Nb₂SeS₃Br₄ (Cm)
functional: MACE-MPA-0+D3(BJ) (machine-learned potential)
average volume per atom: 23.7 Å³ per atom

Y₄SeSTe₄ (Imm2), neutral selenium-on-tellurium antisite (5-fold site), 30-atom cell, chemical potentials of the pure elements
functional: SevenNet-0 (machine-learned potential)
formation energy E_f: -0.41 eV

ω-Ti, neutral vacancy (14-fold site), 36-atom cell, chemical potentials of the pure elements
functional: PBEsol
formation energy E_f: 3.29 eV

NiCu₅ (C2/m), (110) surface plane, thickness t = 9.8 Å
functional: MEAM (force field)
surface energy per unit area: 1.47 J m⁻²

Y₂Ni₂BiSb (R3m), (112̄0) surface plane, thickness t = 9.1 Å
functional: BLYP
calculated lowest direct bandgap: 0.161 eV

TaMoS₂Se₂ (P3m1), neutral sulfur vacancy defect (next to 3 Ta), periodic cell with 24 atoms
functional: LDA
remark: doubtful
DOS within ~0.4 eV of EF: 0.327 states/eV per atom

Na4Cu2Ti2S7Cl (Pmm2), middle pair
functional: PBEsol
minimum distance between the two chlorine atoms: 4.015 angstrom

HfSiO₄ (Cmmm), (010) surface plane, thickness t = 6.5 Å
functional: PBEsol
surface energy per unit area: 1.09 J m⁻²

WHfSe4 (Cm)
functional: optB88-vdW
DOS within ~0.2 eV of EF: 0.586 states/eV per atom

B4P3N (P-43m)
functional: LDA
directional harmonic mean hole mass ⟨1/mh*⟩⁻¹: 0.275 m0

In₂Ga₄SeS₅, neutral gallium vacancy defect (site 3 of 4) in a sheet, periodic cell with 36 atoms
functional: r2SCAN
vertical distance between the top and bottom atoms: 5.388 angstrom
mean radial displacement of the defect's first coordination shell (positive outward): -0.665 angstrom
maximum host-atom displacement: 1.167 angstrom

Ge (Ia3̄)
functional: r2SCAN
average volume per atom: 21.1 Å³ per atom
experimental value: Ge (Fd-3m): volume 22.63 Å³/atom (diffraction)

PdSeS (P2₁/c)
functional: LAK
remark: doubtful: it includes the strain energy of another functional's geometry
E_form: -0.29 eV per atom

AgCoO2 (R-3m)
functional: PBEsol
calculated lowest direct bandgap: 0.423 eV

MoRuGe₂ (P2₁), (100) surface plane, thickness t = 9.8 Å
functional: PBEsol
mean NN distance: 2.465 angstrom
slab thickness d between the centres of the outermost atoms: 8.879 angstrom
smallest interatomic separation: 2.391 angstrom

InAl4As4Sb (Imm2), Ga substituting for Al (site 2 of 4), 1 in 12
functional: TPSS
calculated maximum bandgap in the neighbourhood of the Fermi energy: 1.070 eV
calculated HOMO-LUMO energy gap ΔEHL: 1.070 eV